Calculated properties

HSEsol run on α-Ta, (001)-oriented surface, film thickness 4.9 Å finished: calculated Eg = 0.00 eV; vs experiment: bulk Ta (Im-3m): band gap = 0 eV (a metal, no gap)
HISS run on Pd2Pt7 (#162) finished: calculated Eg = 0.00 eV
r2SCAN meta-GGA run on CeCoGe3 (#107), (100)-oriented surface, film thickness 10.6 Å finished: calculated Eg = 0.00 eV; vs experiment: bulk CeCoGe3 (I4mm): band gap = 0 eV (a metal, no gap)
HISS run on CaO6S2 (#146), nanosheet, 2-layer slab finished: calculated Eg = 8.13 eV
HSE06+D3(BJ) run on HfPtSe2Te2 (#8), nanosheet, 2-layer slab finished: calculated Eg = 0.46 eV
vdW-DF2 run on P3Tc2 (#12) finished: calculated Eg = 0.00 eV
rVV10 run on HfPtS6Sn (#149) finished: calculated Eg = 0.92 eV
HISS run on Ag2BaSe2SiTe2 (#42), (110)-oriented surface, film thickness 7.3 Å finished: calculated Eg = 2.76 eV
SOGGA run on AgBr6Cs2Cu (#139), (100)-oriented surface, film thickness 3.7 Å finished: calculated Eg = 0.17 eV
WC run on Cl2KTl (#225), (110)-oriented surface, film thickness 8.0 Å finished: calculated Eg = 3.23 eV
AM05 run on In2STe (#31), (110)-oriented surface, film thickness 6.3 Å (remark: doubtful) finished: calculated Eg = 1.43 eV
r2SCAN+SOC run on BaBi2Li2Sr (#164) finished: calculated Eg = 0.36 eV
r2SCAN meta-GGA run on Au3Mn, (0001) slab, slab thickness of about 9 Å (remark: not the ground state) finished: calculated Eg = 0.00 eV
optB88-vdW run on Cd2Mg2S3Se2Zn (#8) finished: calculated Eg = 1.51 eV
optB88-vdW run on L12 Pt3Ag (Pm-3m), (311) surface, 7.1 Å film finished: calculated Eg = 0.00 eV
r2SCAN meta-GGA run on Co3Pt2Al, (110) film, about 8 Å thick ({110} on the underlying tetragonal axes) finished: calculated Eg = 0.00 eV